ZnSnSb2 (I-42d), (110) surface, 4.4 Å film by DFT-PBE => ionization potential 4.73 eV
WS₂ (P6₃/mmc), nanosheet, 5-layer-thick film by DFT (LDA) => ionization potential 5.28 eV [expt.: WS2 (R3m): ionisation energy 5.74 eV (film, 1 layer)]
Zn₅CdO₆ (P3m1), Fe_Zn (site 1 of 5), 1 in every 15 substituted by DFT-PBEsol (remark: doubtful: it includes the strain energy of another functional's geometry) => substitution energy 0.81 eV
(100)-oriented ordered Ge₀.₅Si₀.₅O₂ surface (Pmn2₁), 8.3 Å slab by DFT (LDA) => electron affinity 6.16 eV
ScLa₂S₃ (Immm) by SCAN (remark: doubtful: it includes the strain energy of another functional's geometry) => formation energy -2.25 eV per atom
Cd₂CaP₂ (P-3m1) by DFT (r2SCAN) => volume 22.5 Å³ per atom [expt.: volume 22.28 Å³/atom (diffraction)]
Na₆GeSe (P-6m2) by DFT-PBEsol => lattice constant a 5.153 Å, lattice constant c 9.181 Å
ordered Ge₀.₅Si₂.₅C (Amm2) by DFT-PBEsol => density of states within about 0.4 eV of the Fermi level 0.174 states/eV per atom
wurtzite AlAs by DFT-PBEsol => highest zone-centre vibration of the computed cell 357.1 cm⁻¹
TiHfGe₂Si₂ (C2) by RPBE => density of states within about 0.2 eV of the Fermi level 0.347 states/eV per atom
(11-20)-oriented AlGaAsSb surface (P3m1), 6.2 Å slab by LAK (remark: doubtful: it includes the strain energy of another functional's geometry) => surface energy 0.59 J/m²
WZrC (P3m1), v_Zr⁰, 27-atom supercell, referenced to the pure elements by PET-OMat-S (machine-learned potential) => formation energy 4.39 eV